DFT results

At the r2SCAN meta-GGA level, Zn<sub>3</sub>BeS<sub>4</sub> in I-42m, no. 121 (temperature: 300 K) shows a 100 × F<sub>cubic</sub>/F<sub>harmonic</sub> at classical thermal displacements of 19, a % of heat-carrying phonon scattering from 4ph processes of 9 and a 100 × κ<sub>C</sub>/(κ<sub>P</sub> + κ<sub>C</sub>) of 1.
At the DFT (PBEsol) level, MnAu in P4/mmm, no. 123 shows a plasma energy ħω_p per spin of 3.3 eV, a single-spin density of states at the Fermi energy of 0.25 per eV per atom, a λ<sub>e</sub>-ph (spin-up and spin-down carriers, each) of 0.39 and a transport EPC parameter in each spin channel of 0.40.
At the r2SCAN meta-GGA level, samarium(III) fluoride (SmF<sub>3</sub>) in Pnma, no. 62 shows a volume of 13 Å³/atom. In the lab, SmF3 (Pnma) shows a volume of 13.00 Å³/atom (diffraction).
According to r2SCAN+rVV10, GeAsSe in C2/m, no. 12 (temperature: 600 K) has a lattice thermal conductivity κ<sub>L</sub> of 3.4 W m⁻¹ K⁻¹, an isotopically pure κ<sub>ph</sub> of 3.4 W m⁻¹ K⁻¹, a κ<sub>lat</sub> (grain size 100 nm) of 2.7 W m⁻¹ K⁻¹, a thermal diffusivity due to phonons of 2.0 mm²/s, a C<sub>V</sub> of 1.64 MJ/(m³ K) and an anharmonic linewidth/frequency (heat-capacity-weighted, %) of 1.9.